Computed values

Crystal  Symmetry  System  lab value  Theory  Remark  Compression modulus [GPa]
ordered AlP0.25As0.75  No. 121  -  -  GGA-PBE  -  71
AgMo  No. 166  -  -  EAM (force field)  -  130
GaIn2Sb3  No. 119  -  -  GGA-PBE  -  39
Sr2ZrSnO6  Pmm2  -  -  rigid-ion Morse (force field)  doubtful  168
NSc  No. 225  same cell size and shape as NbN  NSc (Fm-3m): bulk modulus = 221 GPa (powder, synchrotron XRD in a diamond anvil cell to 53.9 GPa)  AM05  -  266
ordered In0.5Ga0.5AlO3  No. 146  -  -  GGA-PBEsol  -  206
AlAs3Ga2  No. 44  -  -  GGA-PBE  -  63
AlB2-type WB2  P6/mmm  -  WB2 (P63/mmc): bulk modulus = 349 GPa (powder, ultrasonic)  r²SCAN  -  336
TaV3C4  Cmmm  -  -  PET-OMAD-S (machine-learned potential)  -  286
AsGa  No. 205  same cell size and shape as InAs  unstrained AsGa (F-43m): bulk modulus = 75.5 GPa  GFN1-xTB (tight binding)  -  37
Li6CoPb2  P-62m  -  -  PET-OMat-S (machine-learned potential)  -  33
RuCoGeAl  P4mm  -  -  MACE-MPA-0 (machine-learned potential)  -  215
IKPdS6  No. 149  -  -  MACE-MPA-0 (machine-learned potential)  -  18
W3MoTe8  P-6m2  -  -  rVV10  -  41
CSi5  No. 156  -  -  GFN1-xTB (tight binding)  -  92
CdSc  No. 221  same cell size and shape as ScPt  -  SevenNet-l3i5 (machine-learned potential)  -  171
RuPt2Te6  C2/m  -  -  PET-OMAD-S (machine-learned potential)  -  63
ordered W0.5Mo0.5SSe  No. 187  -  -  PBE+D3(BJ)  -  60
Ag2PSe  No. 166  -  -  PET-OMat-S (machine-learned potential)  -  90
In5P2AsN2  Cm  -  -  PET-OMAD-S (machine-learned potential)  -  80
CoIr2Rh  No. 12  -  -  SevenNet-l3i5 (machine-learned potential)  not the ground state  291
AlLa2O6Sc  No. 123  -  -  CHGNet 0.3.0 (machine-learned potential)  -  183
GaSe  No. 225  -  GaSe (P-6m2): bulk modulus = 28.6 GPa (the Reuss average, which is a lower bound, from measured elastic constants)  PBE+D3(BJ)  -  67
ordered Cd0.8Zn0.2S  No. 44  -  -  PET-MAD-S 1.6 (machine-learned potential)  -  62